{"compound": "La₂CuOsSi₆", "space_group": "Amm2", "method": "HSE06", "DOS within ~0.4 eV of E_F [states/eV per atom]": 0.268, "highest Γ-point phonon frequency of the simulation cell [cm-1]": 419.9}
{"compound": "InMnO₃", "space_group": "P6₃/mmc", "system": "at 3 GPa", "method": "r²SCAN", "remark": "without LO-TO splitting", "highest Γ-point phonon frequency [cm-1]": 724, "lab value": "InMnO3 (hexagonal ferroelectric P6_3cm, P63cm) at ambient pressure: highest zone-centre phonon 680 cm⁻¹ (10 K, polarised Raman spectroscopy)"}
{"compound": "TaIr", "space_group": "Cmcm", "method": "PBEsol", "cell volume per atom [A^3/atom]": 16.1, "lab value": "TaIr (Pmma): volume 15.47 Å³/atom (diffraction)"}
{"compound": "Pd₂CuZn", "space_group": "C2/m", "method": "HSE06", "remark": "without LO-TO splitting", "highest Γ-point phonon frequency [cm-1]": 234}